Computed values

1. Ni₉Ti₈Ge₂ [P-6m2, hexagonal]: r²SCAN largest local moment 0.80 Bohr magnetons, saturation magnetic polarisation Js 0.00 T, unsigned degree of spin polarisation at EF 0.0 %, energy change from FM to the most stable non-FM ordering -7 meV per magnetic atom
2. V₂RaH₆ [Fd-3m, cubic]: r²SCAN spin polarisation of the current along its most favourable direction 0.0 %, maximum altermagnetic spin splitting 0.00 eV, avg. altermagnetic splitting ΔE_avg 0.000 eV, E(lowest non-altermagnetic order) − E(lowest altermagnetic order) 0.0 meV per magnetic atom
3. Al₂Na₂Sb₂O₇ [P-3, trigonal]: PBE formation energy -2.09 eV/atom
4. dysprosium metaborate [C2/c, monoclinic]: r2SCAN+rVV10 (remark: 4f levels left out) calculated band-gap energy 5.77 eV
5. HgPd2Te3 [P-3m1]: r²SCAN volumetric mass density 8.76 g/cm^3, decomposition energy (negative if stable) -21 meV/atom, D(EF) 0.24 per eV per atom
6. rhombohedral antimony telluride: r2SCAN+D3 cell volume per atom 32.8 A^3/atom; vs experiment: volume 31.97 Å³/atom (302 K, diffraction)
7. AgNaBr₂ [P4/mmm, tetragonal]: r²SCAN magnetization M 0.00 μ_B/atom
8. MnBaS₂ [Cmcm, orthorhombic]: PBEsol+DMFT at 600 K, paramagnetic largest instantaneous local magnetic moment along one axis from DMFT 4.71 Bohr magnetons, largest long-lived local moment along one axis in paramagnetic DMFT 4.7 Bohr magnetons, DMFT band gap in the paramagnetic phase 1.9 eV
9. W₂PrB₆ [Immm, orthorhombic]: PBE cell volume per atom 10.8 A^3/atom
10. MnMo2O7 [C2/m]: r2SCAN+U volumetric mass density 3.85 g/cm^3, decomposition energy (negative if stable) 73 meV/atom
11. AuCsO₂ [Pnma, orthorhombic]: r2SCAN+rVV10 volumetric mass density 6.18 g/cm^3, energy of cohesion 3.44 eV/atom
12. TiPtF₆ [R-3, rhombohedral]: r²SCAN volumetric mass density 5.42 g/cm^3, energy of cohesion 4.57 eV/atom